Compound & Symmetry & Case & Theory & Remark & Result & observed \\
\hline
WVS₄ & C2/m & ultrathin sheet, number of layers: 1 & PBE+rVV10L & - & work function 5.9 eV & - \\
SiWO$_{4}$ (100) & Cmmm & film thickness 12.7 Å & DFT-PBE & - & DOS within ~0.2 eV of E$_{F}$ 0.124 states/eV per atom & - \\
LiGa3 & Pm-3m & - & DFT-PBE & - & cell volume per atom 17 Å³ per atom & - \\
CsK3Se5S & P1 & - & PET-OMAD-S+D3(BJ) (machine-learned potential) & - & cell volume per atom 28 Å³ per atom & - \\
Fe3NiSb7As & Pm & - & AM05 & doubtful: it includes the strain energy of another functional's geometry & formation energy per atom -0.1 eV/atom & - \\
InGaAsP & Pmc21 & - & hybrid DFT (HSE06) & - & theoretical VBM–CBM gap 1.1 eV & - \\
Li2MgBi & P4/mmm & Pb substituting for Bi, 1 in 8 & RPBE & doubtful: it includes the strain energy of another functional's geometry & substitutional energy 0.7 eV & - \\
open-framework Si (Si24) & Cmcm & (001) surface, 19.0 Å film, hydrogen-capped & MACE-MPA-0 (machine-learned potential) & - & γ (relative to bulk and molecular H$_{2}$) 0.090 J m⁻² & - \\
face-centered cubic Pb (001) & - & film thickness 14.8 Å & WC & doubtful: the k-mesh, or the interpolation on it, may be too coarse & DOS within ~0.2 eV of E$_{F}$ 0.470 states/eV per atom & - \\
Cd4HgSSe4 & R3m & (11-20) surface, 8.6 Å film & DFT-PBE & - & electron affinity (EA) 4.3 eV & - \\
Hf$_{3}$TiN$_{2}$ (010) & Amm2 & film thickness 7.5 Å & DFT-PBEsol & - & work function 3.6 eV & - \\
Ni$_{2}$Cu$_{3}$ & Immm & - & PET-OMat-S (machine-learned potential) & - & formation energy per atom 0.0 eV/atom & - \\
α-Bi$_{2}$Te$_{3}$ & - & isolated sheet, layer number N = 1 & DFT (LDA) & - & effective mass of electrons 0.09 m_e & - \\
MgPbSSe & R3m & - & HSE06@PBE & - & theoretical VBM–CBM gap 1.3 eV & - \\
Sn$_{2}$S$_{2}$SeTe & P3m1 & - & DFT (LDA) & - & DOS within ~0.4 eV of E$_{F}$ 0.267 states/eV per atom & - \\
Ta$_{2}$O$_{5}$ (010) & Pmmn & film thickness 19.7 Å & DFT-PBEsol & - & ionisation energy 5.7 eV & - \\
Cu2O & Pn-3m & (111) surface, 10.0 Å film & HSE03 & - & ionisation energy 5.6 eV & ionisation energy 5.62 eV (cuprite, simple cubic, (111) face, 300 K, photoemission with 6 eV laser light) \\
body-centered cubic K (110) & - & film thickness 18.7 Å & DFT-PBEsol & - & work function 2.4 eV & work function 2.39 eV (single crystal, (110) face) \\
GaAlN2 & R3m & neutral Ga-on-Al antisite, 28-atom cell & HSE06@PBE & - & theoretical maximum gap around the Fermi energy 3.974 eV; theoretical electronic gap between occupied and empty levels 3.974 eV & - \\
HfZr$_{2}$N$_{3}$ (110) & I4/mmm & film thickness 9.1 Å & DFT-PBEsol & - & γ$_{surf}$ 1.7 J m⁻² & - \\
PtVSi (10$\bar{1}$0) & P6$_{3}$/mmc & film thickness 3.6 Å & MACE-MPA-0 (machine-learned potential) & - & γ$_{surf}$ 1.6 J m⁻² & - \\
HfZrN2 & I41/amd & - & DFT-PBE & - & DOS within ~0.4 eV of E$_{F}$ 0.303 states/eV per atom & - \\
gamma-GaSe & R3m & isolated sheet, 2-layer & PBE+D3(BJ) & - & average nearest-neighbor distance ⟨d$_{NN}$⟩ 2.461 Å; thickness between the outermost atoms 12.76 Å; mean interlayer spacing ⟨d⟩ 7.949 Å & - \\
ScIn$_{2}$N$_{3}$ (100) & Cmc2$_{1}$ & film thickness 16.0 Å & DFT-PBE & - & ionisation energy 5.4 eV & - \\
α-SnO & P4/nmm & sheet, 3 layers & DFT (LDA) & - & ionisation energy 4.6 eV & SnO (P4/nmm): ionisation energy 4.65 eV (film, p-type, measured in air, photoelectron spectroscopy in air) \\
LiGaSe$_{2}$ (11$\bar{2}$0) & R3m & film thickness 8.1 Å & DFT-PBE & - & average nearest-neighbor distance ⟨d$_{NN}$⟩ 2.388 Å; slab thickness d between the centres of the outermost atoms 7.125 Å; shortest interatomic distance 2.283 Å & - \\
InGa$_{3}$Se$_{4}$ & Cm & isolated sheet, 2-layer & r2SCAN+D3(BJ) & doubtful & ionisation energy 5.6 eV & - \\
Hf$_{2}$SnSiO$_{8}$ & I$\bar{4}$m2 & zirconium on the tin site, substitution level 1/4 & DFT (LDA) & - & substitutional energy -5.0 eV & - \\
YNbO4 & P2/c & (001) surface, 10.5 Å film & MACE-MPA-0 (machine-learned potential) & - & γ$_{surf}$ 0.8 J m⁻² & - \\
W$_{3}$Mo$_{2}$ (001) & C2/m & film thickness 10.0 Å & DFT-PBEsol & - & work function 3.9 eV & - \\
2H-WS$_{2}$ & - & isolated sheet, 4-layer & DFT (LDA) & - & cleaving energy 0.3 J m⁻² & - \\
PdNiSi$_{2}$ (110) & Pmm2 & film thickness 9.1 Å & DFT (LDA) & - & work function 5.0 eV & - \\